Simulation summary

## orthorhombic Mg₂SnO₄ (magnesium orthostannate) in Pbam, (010) surface, 14.7 Å thick film
PBE results
remark: doubtful: it includes the strain energy of another functional's geometry
E_surf: 1.15 J/m2

## 2H-WS2 in P63/mmc
rev-vdW-DF2 results
average volume per atom: 18.0 A^3/atom
experiment: volume = 17.68 Å³/atom (diffraction)

## PbSe, (110) film, about 13 Å thick, with Sn for the outermost Pb
rev-vdW-DF2 results
ionisation energy: 5.13 eV

## tetragonal Ta₃Al₅ in P4/mmm
PBE results
lattice parameter a: 3.975 Å
cell length c: 8.328 Å

## Sb2OS2 in C2/m, sheet, 1 layer
r2SCAN+D3(BJ) results
conduction band minimum below the vacuum level: 3.33 eV

## antifluorite potassium selenide, (111) surface, 17.2 Å thick film
HSE06@PBE results
theoretical lowest direct band-gap energy E_dir: 3.058 eV

## TiRuGe in P4/nmm
vdW-DF-cx results
electronic density of states near the Fermi level (within about 0.4 eV): 0.548 states/eV per atom

## Mo3SnTe8 in Pm, sheet, 1 layer
PBE+D3(BJ) results
remark: doubtful
work function Φ: 4.53 eV

## hexagonal HfSe in P6̄m2, (112̄0) surface, 5.2 Å thick film
PBEsol results
E_surf: 1.53 J/m2

## tetragonal ordered Hf₀.₅Ti₀.₅O₂ in P4̄2₁m, (100) surface, 7.1 Å thick film
PBEsol results
theoretical lowest direct band-gap energy E_dir: 2.640 eV

## normal spinel Zn2SnO4 in Fd-3m, N substituting for O, 12.5% N
RPBE+D3 results
total magnetic moment per cell: 1 μ_B
largest single-site spin moment (m_max): 0.398 μ_B

## monoclinic ordered W₀.₅Mo₀.₅STe in Pm
optB88-vdW results
remark: doubtful: it includes the strain energy of another functional's geometry
formation energy: -0.42 eV/atom

## Zn4TeSe3 in P-43m
PBEsol results
remark: doubtful
⟨ε∞⟩: 8.151
static refractive index n(0) averaged over directions: 2.855

## rhombohedral PbSnSSe in R3m, (112̄0) surface, 8.5 Å thick film
PBEsol results
theoretical lowest direct band-gap energy E_dir: 0.987 eV

## orthorhombic ordered Hf₀.₇₅Zr₀.₂₅O₂ in Pmm2, Y substituting for Hf (site 2 of 2), 1 in every 6 substituted
PBEsol results
lattice parameter a: 3.589 Å
lattice constant b: 7.227 Å
cell length c: 5.150 Å
average distance from the dopant site to its 4 nearest neighbors: 2.238 Å
change in average atomic volume: 2.449 %

## half-Heusler titanium cobalt antimonide in F4̄3m
B3LYP results
theoretical largest Eg near the Fermi energy: 1.884 eV
theoretical occupied-unoccupied gap: 1.884 eV

## cubic TiFeCo₂ in Fm3̄m
PBEsol results
magnetization M: 1.29 μ_B/atom

## orthorhombic PbSnS₂ in Pmc2₁, (110) surface, 5.9 Å thick film
MACE-MPA-0 (machine-learned potential) results
E_surf: 0.12 J/m2

## cubic LiIrGa₂ in Fm3̄m, (110) surface, 4.3 Å thick film
r2SCAN results
electronic density of states near the Fermi level (within about 0.2 eV): 0.354 states/eV per atom

## orthorhombic W₃Al₅ in Pmmm, Cd substituting for Al (site 3 of 4), x_Cd = 20%
vdW-DF-cx results
electronic density of states near the Fermi level (within about 0.4 eV): 0.621 states/eV per atom

## Ru3IrO8 in Pmmm, Sb substituting for Ru (site 1 of 3), 1 in 6
PW91 results
electronic density of states near the Fermi level (within about 0.4 eV): 0.556 states/eV per atom

## rutile TiO2 in P42/mnm, (101) surface, 7.4 Å film
PBEsol results
E_surf: 1.27 J/m2
experiment: TiO2 (rutile, P42/mnm): mean surface energy = 2.2 J/m² (surface enthalpy)

## orthorhombic ordered Zr₀.₅Ti₀.₅Si₂ in Amm2, (010) surface, 9.0 Å thick film
MACE-MPA-0 (machine-learned potential) results
E_surf: 1.99 J/m2

## TaNbAsP in Imm2, Ge substituting for As, 1 in 9
r2SCAN results
electronic density of states near the Fermi level (within about 0.4 eV): 0.226 states/eV per atom

## RhCuAl4 in I422, (100) surface, 6.0 Å film
PBEsol results
electronic density of states near the Fermi level (within about 0.2 eV): 0.634 states/eV per atom

## tetragonal ordered Ge₀.₁Si₀.₉ in I4̄m2
SevenNet-l3i5 (machine-learned potential) results
C44: 54.46 GPa
Hill-averaged Poisson ratio: 0.279
empirically estimated Vickers hardness: 7.005 GPa

## tetragonal NbGa₃ in I4/mmm, (100) surface, 7.7 Å thick film
PBE results
electronic density of states near the Fermi level (within about 0.2 eV): 0.568 states/eV per atom

## rhombohedral ordered Hf₀.₈Ti₀.₂N in R3̄m, neutral vacancy on the N sublattice (site 2 of 3), 30-site supercell, all Δμ = 0 relative to the elemental phases
PBE results
formation energy: 3.24 eV

## InSb (indium antimonide), slab model of the (100) surface, ~12 Å thick, outermost Sb replaced by P
rev-vdW-DF2 results
work function Φ: 4.97 eV

## CdHgZn2S4 in P3m1, (11-20) surface, 6.0 Å film
HSE06@PBE results
conduction band minimum below the vacuum level: 3.93 eV

## cubic Li₃As (lithium arsenide) in Pm3̄m, (111) surface, 6.8 Å thick film
PBEsol results
work function Φ: 3.84 eV

## W3MoGeSi7 in Pmm2
r2SCAN results
lattice parameter a: 3.225 Å
lattice constant b: 6.455 Å
cell length c: 7.852 Å